Simulation summary

Calculations on ZrVC2 (R-3m) with PET-OMat-S (machine-learned potential) yield a formation enthalpy of -0.60 eV per atom. Calculations on delta-MoN (No. 186) with PBEsol yield a volume of 9.8 Å^3/atom. As measured, MoN (P63mc) has a volume of 10.01 Å³/atom (diffraction). With LDA, we obtain for Ga2PSb (No. 156) (under 3 GPa) a calculated E_gap of 0.00 eV. Calculations on TaMoN (P4/nmm) with PBE yield a near-Fermi-level density of states (DOS, window half-width ≈ 0.2 eV) of 0.260 states/eV per atom. Calculations on γ-AlTi (No. 123) (under 1.5 GPa) with PBE yield a ρλ perpendicular to the c-axis of 8.252 10⁻¹⁶ Ω m² and a ρλ product along [001] of 10.31 10⁻¹⁶ Ω m². Calculations on TiHfO4 (No. 115) with r²SCAN (remark: doubtful) yield an average electron effective mass of 1.18 m0. With LDA, we obtain for Pt3TeSe5 (No. 157) (remark: doubtful: it includes the strain energy of another functional's geometry) a formation enthalpy of -0.30 eV per atom. Calculations on an ultrathin sheet of ZnCl2 (biaxially strained in plane by -2%) with revPBE+D3(BJ) yield a strain energy of 6.323 meV per atom and a mean in-plane 2D stress (positive = tensile) of -1.309 N/m. Calculations on Ge5Si7 (No. 156) (biaxially strained by -1% in the (10-10) plane) with PBE yield a strain energy of 2.533 meV per atom and a direction-averaged in-plane stress σ_ip (positive for tension) of -1.901 GPa. Calculations on HfTiOs2As2 (Amm2) (-0.5% biaxial strain in the (100) plane) with LDA yield a strain energy of 0.973 meV per atom and a direction-averaged in-plane stress σ_ip (positive for tension) of -1.963 GPa. With PBEsol, we obtain for FeNi (No. 187) (-2.4% [1-100] uniaxial strain, lateral dimensions fixed) an average nearest-neighbor distance of 2.428 Å, a minimum first-shell distance around Fe of 2.428 Å and a longest Fe–X distance (X = first-shell neighbor) of 2.476 Å. Calculations on Cu (Fm-3m) with SevenNet-l3i5 (machine-learned potential) yield a bulk modulus of 155 GPa. In experiments on it, the bulk modulus is 142 GPa (fcc). With SevenNet-0 (machine-learned potential), we obtain for AlIn4Sb5 (No. 82) a Hill-averaged shear modulus G_H of 12.64 GPa, a Young's modulus (Voigt–Reuss–Hill average) of 34.25 GPa, a C11 of 54.42 GPa, a C12 of 31.03 GPa, a C13 of 32.93 GPa and a C33 of 52.85 GPa. With PET-MAD-S 1.6 (machine-learned potential), we obtain for hcp Ru (P63/mmc) (remark: without LO-TO splitting) a highest-frequency Γ mode without LO–TO splitting of 228 cm⁻¹. Calculations on Al5Rh4Co (No. 83) with PW91 yield a near-Fermi-level density of states (DOS, window half-width ≈ 0.2 eV) of 0.301 states/eV per atom. With r²SCAN, we obtain for MoHfSe2Te2 (No. 10) a volume of 26.3 Å^3/atom.